Task: estimate the GGA-PBEsol result for CuPt-ordered InP0.5As0.5 [#160].
Answer: volume 26.8 Å³/atom

Task: estimate the GGA-PBE result for cubic Ir2Sb [#225].
Answer: lowest optical phonon at the zone centre (negative if imaginary) 150.8 cm⁻¹

Task: estimate the r²SCAN result for Si2N2O [Cmc21] (-2.4% biaxial strain in the (001) plane).
Answer: calculated band gap 5.86 eV

Q: What does GGA-PBE give for rhombohedral ZnPbPAs [#160]?
A: The energy of formation is 0.02 eV/atom.

Q: What does GGA-PBE give for tetragonal Lu2FeGa8 [#123]?
A: The energy of formation is -0.41 eV/atom.

Task: estimate the GGA-PBE result for hexagonal Ti2Mo2C3Si [#194].
Answer: calculated band gap 0.00 eV

Task: estimate the TPSS result for rhombohedral YAl3O6 [#146].
Answer: mean electron mass 0.42 m_e

Task: estimate the r²SCAN result for tetragonal MgLa6In [#123].
Answer: volume 33.3 Å³/atom

Task: estimate the GGA-PBEsol result for monoclinic ordered Ga2Se1.5Te1.5 [#5].
Answer: mean distance from the Ga site to its first shell of neighbours 2.524 Å

In the lab, BN (hexagonal, P63/mmc) shows a band gap of 5.9 eV.
Q: What does GGA-PBE give for w-BN [#186]?
A: The calculated band gap is 5.26 eV.

Q: What does DFT-LDA give for trigonal Be2AsI [#156]?
A: The elastic constant C13 is 7.12 GPa, the elastic constant C33 is 40.96 GPa, the elastic constant C44 is 10.01 GPa and the Poisson's ratio (Hill average) is 0.250.

Task: estimate the GGA-PBEsol result for rhombohedral Ba3Ag2 [#148] (-2% axial strain in the [11-20] direction).
Answer: lattice constant a 10.31 Å, lattice constant c 19.09 Å, density 5.407 g/cm³, mean distance to the nearest neighbour 3.235 Å, shortest distance from Ba to its first shell of neighbours 3.315 Å and longest distance from Ba to its first shell of neighbours 4.054 Å

Task: estimate the GGA-PBE result for rhombohedral HfMn2Ru9 [#160].
Answer: largest spin moment on one atom 2.320 μB

Q: What does r²SCAN give for monoclinic Sc2Cd3SnO8 [#8]?
A: The calculated band gap is 1.49 eV.

In the lab, unstrained AgInSe2 (I-42d) shows a volume of 27.00 Å³/atom (diffraction).
Task: estimate the DFT-LDA result for chalcopyrite AgInSe2 (under biaxial strain of +1% in the (001) plane).
Answer: volume 26.8 Å³/atom

Q: What does GGA-PBEsol give for orthorhombic ordered Hf1.5Zr1.5AlN [#38] (+3.6% biaxial strain in (100), no Poisson relaxation)?
A: The density of states within about 0.2 eV of the Fermi level is 0.527 states/eV per atom, the energy relative to the unstrained cell is 43.17 meV/atom and the mean in-plane stress, positive in tension is 10.71 GPa.

Q: What does r²SCAN give for Hf8C5 [R-3m] (-1% biaxial strain in the (0001) plane)?
A: The lattice constant a is 6.477 Å, the lattice constant c is 16.04 Å, the density is 12.72 g/cm³, the mean distance to the nearest neighbour is 2.256 Å, the shortest distance from C to its first shell of neighbours is 2.245 Å and the longest distance from C to its first shell of neighbours is 2.301 Å.

Task: estimate the GGA-PBEsol result for chalcopyrite LiInS2 [I-42d].
Answer: mean electron mass 0.29 m_e

Task: estimate the GGA-PBEsol result for tetragonal ordered EuZr0.5Ti0.5O3 [#123].
Answer: lattice constant a 4.020 Å, lattice constant c 7.983 Å, density 6.937 g/cm³ and mean distance to the nearest neighbour 2.123 Å

Task: estimate the HSEsol result for tetragonal Ga3NAs2 [#119] (cell parameters taken from Al3NAs2).
Answer: calculated smallest direct gap 0.418 eV

Q: What does r²SCAN+SOC give for trigonal ordered Ga0.625Sc0.375N [#156]?
A: The energy of formation is -1.05 eV/atom.

Task: estimate the GGA-PBE result for rock-salt CdTe.
Answer: density of states within about 0.2 eV of the Fermi level 0.443 states/eV per atom and mean Fermi velocity 5.310 10⁵ m/s

Task: estimate the HSE result for Li2HfMoO6 [R3].
Answer: calculated smallest direct gap 4.595 eV

Task: estimate the MACE-MPA-0 (machine-learned potential) result for orthorhombic Ga3PAs2 [#44].
Answer: elastic Debye temperature 337.9 K